Compound & Symmetry & System & Functional & Result & observed \\
\hline
Cu2PbSnSe4 & I-4, no. 82 & - & DFT (PBE) & density 5.777 g/cc; nearest-neighbor distance averaged over all atoms 2.545 angstrom; lattice parameter a 6.018 angstrom; c lattice constant 12.20 angstrom; ⟨dNN⟩ (Sn site, 4-fold coordination) 2.643 angstrom & - \\
alpha-CsCl & Pm-3m & - & GW (G0W0@LDA) & calculated energy band gap 7.86 eV & band gap 8.0 eV \\
SnGeSi4 & C222 & - & GFN1-xTB (tight binding) & bulk modulus B0 78 GPa & - \\
NaAsF6 & Fm-3m, no. 225 & - & DFT (PBEsol) & Poisson's ratio (Voigt–Reuss–Hill average) 0.323; vL (polycrystal) 3.521 km s⁻¹; polycrystalline shear wave velocity 1.800 km s⁻¹; θD from elastic constants 233.6 K & - \\
scheelite-type LuVO4 & - & - & MACE-MPA-0 (machine-learned potential) & volume 11.7 Å3/atom & LuVO4 (I41/amd): volume 12.80 Å³/atom (298 K, diffraction) \\
NbCrC & P3m1, no. 156 & - & DFT (PBEsol) & θD from elastic constants 602.2 K & - \\
Zr2CN & R-3m & -0.75% biaxial strain in the (0001) plane & DFT (PBEsol) & perpendicular strain ε⊥ along the (0001) normal 0.477 % & - \\
LaS2 & P4/nmm, no. 129 & at the lattice parameters of ErS2 & LDA+U & density of states within about 0.2 eV of the Fermi energy 0.168 states/eV per atom & - \\
Ag5CuSn2 & Pm & - & DFT (PBE) & volume 18.7 Å3/atom & - \\
GeSi4C & Imm2, no. 44 & - & PET-OMat-S (machine-learned potential) & bulk modulus B0 101 GPa & - \\
rock salt HfN & Fm-3m, no. 225 & - & DFT (PBEsol) & density of states within about 0.2 eV of the Fermi energy 0.311 states/eV per atom; average Fermi velocity 10.75 10⁵ m/s; isotropically averaged Drude plasma energy 9.170 eV; bulk resistivity × MFP, directional mean 6.606 10⁻¹⁶ Ω m² & HfN (Fm-3m): plasma energy 8.01 eV (film, 295 K, Drude-Lorentz fit to published optical spectra) \\
ordered SrHf0.5Ti0.5O3 & Amm2, no. 38 & - & MACE-MPA-0 (machine-learned potential) & volume 13.4 Å3/atom & - \\